## lonsdaleite (C) (P63/mmc), +2% biaxial strain in the (0001) plane, other dimensions held
SCC-DFTB (tight binding) results
min. optical phonon freq. at Γ (imag. as negative): 565.2 cm⁻¹

## paraguanajuatite (Bi2Se3), (0001) plane strained biaxially by +3%
GFN1-xTB (tight binding) results
strain energy Es: 10.37 meV/atom
mean in-plane stress σ∥ (positive = tensile): 2.140 GPa

## gallium aluminum phosphide (Ga5AlP6) (Cm, no. 8), applied [001]–[010] shear of +2.25%
GGA-PBEsol results
electron band mass: 0.38 m_e

## Sn4SSeTe2 (Pm, no. 6), (001) plane strained biaxially by +1.6%
r²SCAN results
calculated minimum direct band gap: 1.040 eV

## VMoSeTe3, two-dimensional (2D) nanosheet, ε_biax = +1.2% in plane
GGA-PBEsol results
DOS near EF (about ±0.2 eV): 0.556 states/eV per atom
spin polarisation near the Fermi level: -20.42 %
largest local magnetic moment (spin contribution): 0.625 μB
strain energy Es: 2.508 meV/atom
mean in-plane stress (σxx + σyy)/2 (negative in compression): 1.076 N/m

## tungsten vanadium oxide (WVO4) (Cmmm, no. 65), uniaxially strained by -2% along [100]
GGA-PBEsol results
DOS near EF (about ±0.4 eV): 0.554 states/eV per atom
largest local magnetic moment (spin contribution): 1.236 μB
strain energy Es: 7.256 meV/atom
axial stress under uniaxial loading (tensile positive): -10.61 GPa

## tungsten molybdenum tin selenide (WMo2SnSe8) (P-6m2, no. 187)
GGA-PBEsol results
DOS near EF (about ±0.4 eV): 0.194 states/eV per atom

## Zn3CO (R32)
HSE06@PBE results
calculated Eg: 2.5 eV

## Ga4Sn3Pb (I-42m), at 1.5 GPa
LAK results
calculated Eg: 0.0 eV

## Mg6S5Se (P3m1, no. 156)
DFT-LDA results
remark: doubtful: it includes the strain energy of another functional's geometry
formation energy from the elements: -1.4 eV/atom

## Zn7S4Se3 (R3m)
PBE+D3(BJ) results
remark: doubtful: it includes the strain energy of another functional's geometry
formation energy from the elements: -0.8 eV/atom

## lead bismuth tantalum oxide (Pb2BiTaO6) (I4/m, no. 87)
GGA-PBE results
formation energy from the elements: -1.7 eV/atom

## mercury zinc telluride (HgZnTe2) (P3m1, no. 156)
DFT-LDA results
min. optical phonon freq. at Γ (imag. as negative): 26.42 cm⁻¹

## SnSiC2 (P-6m2), on the lattice of GeSiC2
DFT-LDA results
calculated Eg: 0.0 eV

## Al3In intermetallic (Pm-3m, no. 221), (111) plane strained biaxially by -0.75%
MACE-MPA-0 (machine-learned potential) results
volume per atom: 19 A^3/atom

## gallium arsenide (GaAs)
PW91 results
remark: doubtful: the gap is so narrow that the bands may be crossed or inverted
calculated minimum direct band gap: 0.142 eV
experiment: band gap = 1.4 eV (cubic, 298 K)

## magnesium cadmium calcium selenide (Mg2CdCaSe4) (Cm, no. 8)
r²SCAN results
formation energy from the elements: -1.4 eV/atom

## Sb2S3 (R-3m, no. 166), (0001) plane strained biaxially by +1%
HSE06@PBE results
calculated minimum direct band gap: 0.533 eV
experiment: unstrained Sb2S3 (Pnma): smallest direct gap = 1.72 eV (single crystal, direct, optical absorption)

## AsP, sheet
HSE06@PBE results
valence band maximum below the vacuum level: 4.8 eV

## LaYTaNbO8 (P2, no. 3), (001) plane strained biaxially by -0.75%
GGA-PBEsol results
volume per atom: 13 A^3/atom

## tungsten molybdenum selenide (WMoSe4) (P-3m1, no. 164)
GFN1-xTB (tight binding) results
remark: doubtful: it relaxed to a cell whose proportions differ from the given one's by over 8%
electron band mass: 1.12 m_e

## calcium strontium ruthenium oxide (CaSrRu2O6) (Imm2, no. 44)
PW91 results
calculated Eg: 0.0 eV

## AgAu2Bi intermetallic (F-43m, no. 216)
GGA-PBE results
formation energy from the elements: 0.1 eV/atom

## PdCoOS (R3m, no. 160)
GGA-PBE results
volume per atom: 13 A^3/atom

## Pt (Fm-3m)
r²SCAN results
volume per atom: 15 A^3/atom
experiment: volume = 15.08 Å³/atom (diffraction)

## CoCuIn2 (P-6m2), at 3 GPa
GGA-PBEsol results
change in cell volume: -2.830 %

## SnGeSe2 (Cmc21, no. 36), +2.4% biaxial (100) strain at constant perpendicular cell length
optB86b-vdW results
calculated Eg: 0.4 eV

## strontium calcium copper antimonide (SrCaCu2Sb2) (P-3m1, no. 164), uniaxially strained by -1% along [0001]
GGA-PBE results
volume per atom: 25 A^3/atom

## ScVMo2 intermetallic (P2/m, no. 10)
PET-MAD-S 1.6 (machine-learned potential) results
remark: without LO-TO splitting
highest phonon wavenumber at q = 0 (without LO–TO splitting): 306 cm⁻¹

## BiGeSbTe4 (I-4m2, no. 119)
GGA-PBEsol results
formation energy from the elements: 0.0 eV/atom

## Ba2SrSi6N2O12 (P3), at 3 GPa
GGA-PBEsol results
electron band mass: 0.48 m_e

## Pd4GeTi (P-6m2, no. 187)
SevenNet-l3i5 (machine-learned potential) results
G_Hill: 15.56 GPa
E_Hill: 45.15 GPa
elastic stiffness c11: 212.5 GPa
elastic stiffness c12: 202.0 GPa
elastic stiffness c13: 102.2 GPa
elastic stiffness c33: 189.5 GPa